Compound  Space group  Case  Theory  Result  measured
Sm2ReBC  Pnma  (110) surface  r2SCAN  work function Φ 3.00 eV  -
Cr4O5F2  C222_1  -  r²SCAN+U+rVV10  calculated density 4.83 g/cm^3; signed distance to the hull of all other phases (positive above) 35 meV atom⁻¹  -
Pt3Pa  P6_3/mmc  -  r2SCAN  cell volume per atom 18.0 A^3/atom  -
Ba2AsSe  I4_1/amd  -  r2SCAN  modulus of rigidity (G) 11 GPa; Young's modulus (Y) 31 GPa  -
NiZrSb  Pnma  compare: mixture  PBEsol against the same mixture relaxed again  E(compound) − E(competing-phase mixture) in PBEsol -8 meV atom⁻¹  -
CuMnSe2  R3m  -  r2SCAN  largest atomic magnetic moment 4.08 μ_B; magnetisation μ_0M 0.59 T; abs((N_↑ − N_↓)/(N_↑ + N_↓)) at E_F 83 %; energy change from FM to the most stable non-FM ordering 33.4 meV per magnetic atom  -
CuMnO2  C2/m  -  r2SCAN  largest atomic magnetic moment 3.26 μ_B; magnetisation μ_0M 0.00 T; energy change from FM to the most stable non-FM ordering -49 meV per magnetic atom  ordered moment = 3.03 μB (for Mn, 4 K, neutron powder diffraction)
Co2(TeO3)F2  Pnma  -  r²SCAN+U  calculated density 5.47 g/cm^3; signed distance to the hull of all other phases (positive above) -21 meV atom⁻¹  -
orthorhombic antiperovskite Ca3GeO  Pnma  -  HSE06  calculated E_g^dir 0.68 eV; calculated energy gap including spin-orbit interaction 0.63 eV  Ca3GeO (Imma): band gap = 0.8 eV (powder, diffuse reflectance), optical gap = 0.8 eV (from a Tauc plot for a direct gap, at room temperature, by diffuse reflectance, on a pressed powder)
SrBiMgSbO6  R3  -  HSE06  calculated E_g 4.32 eV  -
Mo8RuMg23O48  R3  -  HSE06  cell volume per atom 10.4 A^3/atom  -
Hf7CaO15  P1  -  an estimate of Ce³⁺'s light (PBEsol ΔSCF and a learned potential's force constants)  predicted Stokes shift ΔS of the Ce³⁺ activator 0.41 eV; estimated FWHM of each of the two Ce³⁺ emission bands at 300 K 265 meV  -
Ruddlesden-Popper Sr2SnO4  I4/mmm  Na on Sr's site  derived from HSE06, and from the study of a defect (r²SCAN, against HSE06's band edges, with one trapped carrier's self-interaction removed)  depth of the dopant acceptor level from the nearest band edge 1.13 eV  -
Mg31Zn8GeO40  P4/m  -  r2SCAN  net magnetic moment μ 0.00 μB/atom  -
Pb3SnO5  Pmc21  -  r2SCAN  ionisation energy of a hydrogen-like donor 23.7 meV; donor Bohr radius 14.2 Å; effective static dielectric constant seen by a point charge 21.7  -
HgTa5  C2/m  -  r2SCAN  cell volume per atom 18.6 A^3/atom  -
Zn3Pt12Y  Im-3m  -  r2SCAN  calculated E_g 0.00 eV  -
Ga9Ge2SiBiAs5  Cm  -  r2SCAN  bulk modulus K 62 GPa  -
AlLaSrO4  Cmcm  -  HSE06  calculated E_g^dir 4.60 eV  -
V7MnAg7SiF48  C2/m  -  r2SCAN  cell volume per atom 14.5 A^3/atom  -
Bi3YK4S8  R-3m  -  G0W0 with spin-orbit coupling  calculated E_g 1.99 eV  -
Be2SiC2  P42/nmc  -  HSE06  heat of formation -0.10 eV per atom  -
FeMnGe  P-62m  -  r2SCAN  bulk modulus K 150 GPa  -
CsC6  R-3m  (0001) surface  r²SCAN+rVV10  work function Φ 2.24 eV  -
hexagonal NiMg2  -  -  r2SCAN  calculated density 3.55 g/cm^3; signed distance to the hull of all other phases (positive above) -31 meV atom⁻¹; cohesive energy of the solid 2.81 eV per atom; N(E_F) 0.47 per eV per atom  density = 3.46 g/cm³ (NiMg2 type)
In16Se7S16F(110)  Pm  -  r2SCAN  γ_surf 0.35 J m-2  -
TaSe2  P-3  (0001) surface, slab: large  RPBE  ΔE_ads(OOH) at the RPBE level 5.35 eV  -
Zn3Ni(11-20)  P6_3/mmc  no spin  r2SCAN  γ_surf 1.25 J m-2  -
CrCsSe  P4/nmm  -  r²SCAN+rVV10  calculated density 5.17 g/cm^3; cohesive energy of the solid 3.17 eV per atom  -
BP  P4_2/mnm  -  HSE06 with spin-orbit coupling  ΔE_g (smallest vertical gap minus band gap, HSE06 with SOC) 0.98 eV; HSE06 energy gap without minus with spin-orbit interaction 0.02 eV  -
Zr3ScC3Br2  P2/m  -  r2SCAN  heat of formation -1.28 eV per atom  -
Tl2NbV5O16  P21/m  -  a learned potential, on slabs that it relaxed and DFT didn't  area-weighted surface energy of the Wulff shape (MLIP-relaxed slabs, no DFT relaxation) 0.40 J m-2; surface area share of the dominant form in the equilibrium morphology (slabs relaxed by ML potential, not DFT) 32 %; flatness of the Wulff polyhedron based on surface slabs relaxed only with a machine-learned force field 2.08; elongation of the Wulff polyhedron based on surface slabs relaxed by a machine-learned force field instead of DFT 1.08; sphericity of the equilibrium crystal shape from slabs relaxed with a machine-learning potential rather than DFT 0.84  -